TiGeO3 (space group R-3) | DFT (r2SCAN) | shear modulus 24 GPa | Young's modulus 58 GPa
cubic CuTl3TeSe (space group I213) | HSE06+D3 | formation energy -0.10 eV per atom
ScMoO2 (space group P-1) | DFT (r2SCAN) | formation energy -2.68 eV per atom
tetragonal iron monoxide (space group P42/mmc) | r2SCANh | volume 11.9 Å³ per atom; vs measured: FeO (R-3m): volume = 10.05 Å³/atom (10 K, diffraction)
monoclinic Sn2MgY3 (space group P21/m) | DFT (r2SCAN) | density 5.34 g/cm³ | energy above competing phases 73 meV/atom | cohesive energy 4.11 eV/atom | states at Fermi level 0.57 per eV per atom
hexagonal Sn2ZnSb2 (space group P63/mmc) | r2SCAN+rVV10 | magnetic moment 0.00 μB per atom
monoclinic CuCo2Ge3 (space group P21/c) | DFT (r2SCAN) (remark: the magnetic order is undecided) | largest atomic moment 0.24 μB | magnetisation 0.00 T | size of the spin polarisation at Fermi level 0.00 % | lead of parallel spins over the best other order -1 meV per magnetic atom
CoSO4 (space group Cmcm) | r2SCAN+U | magnetic moment 0.00 μB per atom
orthorhombic CoCuCaF7 (space group Imma) | r2SCAN+U | formation energy -2.64 eV per atom
monoclinic TiYLaO5 (space group P21/c) | DFT (r2SCAN) | volume 14.5 Å³ per atom
monoclinic zinc metasilicate (space group Cm) | DFT (r2SCAN) | formation energy -2.34 eV per atom; vs measured: ZnSiO3 (phase not stated): formation enthalpy = -294.6 kcal/mol (298 K)
monoclinic TaMgLu2O5N (space group P21) | r2SCANh | computed band gap 4.98 eV
trigonal Ti2Rb2C9S4 (space group P-3m1) | DFT (r2SCAN) | formation energy -0.70 eV per atom
monoclinic Co3CuO4 (space group C2/m) | r2SCAN+U | magnetisation 0.30 T | lead of parallel spins over the best other order -83 meV per magnetic atom
orthorhombic RuAl2O6 (space group Pnma) | DFT (r2SCAN) (remark: the magnetic order is undecided) | largest atomic moment 1.07 μB | magnetisation 0.25 T | size of the spin polarisation at Fermi level 100 % | lead of parallel spins over the best other order 0.0 meV per magnetic atom
epsilon-Fe3Ge | r2SCAN+DMFT at 600 K with a fixed double counting, paramagnetic | paramagnet's gap by DMFT 0.0 eV | largest instantaneous local moment along one axis by DMFT 2.20 μB | paramagnet's largest lasting local moment along one axis by DMFT 1.49 μB